- CuInGeSe4 [I-4], -1% biaxial strain in the (001) plane: DFT-PBEsol volume 24.6 Å³ per atom
- CSi7 [P-43m]: DFT (LDA) volume 16.7 Å³ per atom
- MoWS2Se2 [P3m1], +3% biaxial strain in the (0001) plane: CHGNet 0.3.0+D3(BJ) (machine-learned potential) volume 19.3 Å³ per atom
- δ-hafnium mononitride: DFT-PBEsol volume 11.4 Å³ per atom [experiment: volume = 11.53 Å³/atom (diffraction)]
- Cd3Mg2Te5 [R3m], +2% uniaxial strain along [0001]: DFT (r2SCAN) volume 34.9 Å³ per atom
- SnSiSe4 [C2], -4.5% biaxial strain in the (010) plane: DFT-PBE volume 31.6 Å³ per atom
- Zn2SSe [Pmn21], -0.8% biaxial strain in the (010) plane: PET-OMAD-S (machine-learned potential) volume 20.5 Å³ per atom
- NbTaCN [Cm], -2.4% uniaxial strain along [100]: optB88-vdW volume 11.2 Å³ per atom
- tetragonal calcium titanium oxide [I4/mcm]: PET-OMAD-S (machine-learned potential) volume 11.0 Å³ per atom [experiment: volume = 11.76 Å³/atom (298 K, diffraction)]
- HfZrTi2Si4 [Pm], +3% biaxial strain in the (010) plane: SevenNet-l3i5 (machine-learned potential) volume 16.8 Å³ per atom
- ZrSi3O8 [C2/m]: rigid-ion Morse (force field) volume 9.4 Å³ per atom
- SrNiO2 [Cmcm], spins ferromagnetic: DFT-PBEsol volume 13.7 Å³ per atom [experiment: SrNiO2 (Cmcm): volume = 14.34 Å³/atom (diffraction)]
- Co2Sc3Si3 [Cmcm], at 5 GPa: PET-OMAD-S (machine-learned potential) volume 14.6 Å³ per atom
- Ti2CrN3 [C2/m]: MACE-MPA-0 (machine-learned potential) volume 9.1 Å³ per atom
- AlScYN3 [Cm], +2% uniaxial strain along [010]: PET-OMAD-S (machine-learned potential) volume 11.4 Å³ per atom
- tetragonal thallium indium ditelluride: PET-OMAD-S (machine-learned potential) volume 31.5 Å³ per atom [experiment: volume = 32.28 Å³/atom (diffraction)]
- Mo4GaSe8 [F-43m], -2.4% biaxial strain in the (110) plane: MACE-MPA-0 (machine-learned potential) volume 20.4 Å³ per atom [experiment: unstrained Mo4GaSe8 (F-43m): volume = 20.17 Å³/atom (100 K, diffraction)]
- Ge5C3 [Cm], -1.5% biaxial strain in the (001) plane: PET-MAD-S 1.6 (machine-learned potential) volume 14.2 Å³ per atom
- Ni9Fe2Mn [Cmmm]: DFT-PBEsol volume 10.7 Å³ per atom
- Al2GaAs3 [I-4m2]: GFN1-xTB (tight binding) volume 22.4 Å³ per atom
- Ni4PrGe2 [P42/mnm]: DFT-PBE volume 14.8 Å³ per atom
- Al4AuMn [I422], +0.75% uniaxial strain along [001]: DFT-PBE volume 16.5 Å³ per atom
- Al5AsSb4 [Imm2]: SevenNet-0+D3(BJ) (machine-learned potential) volume 27.7 Å³ per atom
- MnCdSe2 [Cm], +2.25% uniaxial strain along [001]: PET-OMat-S (machine-learned potential) volume 27.9 Å³ per atom
- TiSi2C3 [P3m1]: SevenNet-0 (machine-learned potential) volume 11.3 Å³ per atom
- In4Te2SeS [P3m1]: PBEsol+D3(BJ) volume 29.5 Å³ per atom
- B2 ruthenium monosilicide: revTPSS volume 12.3 Å³ per atom
- Au [Fm-3m]: r²SCAN+D3(BJ) volume 17.5 Å³ per atom [experiment: volume = 16.96 Å³/atom (diffraction)]
- lithium iron(III) oxide (LiFeO2) [P63mc], +1.5% biaxial strain in the (0001) plane: rigid-ion Morse (force field) (remark: not the ground state) volume 8.8 Å³ per atom
- hcp cadmium metal, at 8 GPa: RPBE volume 20.8 Å³ per atom [experiment: Cd (P63/mmc) at ambient pressure: volume = 21.59 Å³/atom (diffraction)]
- Cu3Li [I4/mmm], -0.5% biaxial strain in the (110) plane: DFT-PBE volume 12.2 Å³ per atom
- PbBiSbTe4 [I-4m2], at 1 GPa: PET-OMat-S (machine-learned potential) volume 35.6 Å³ per atom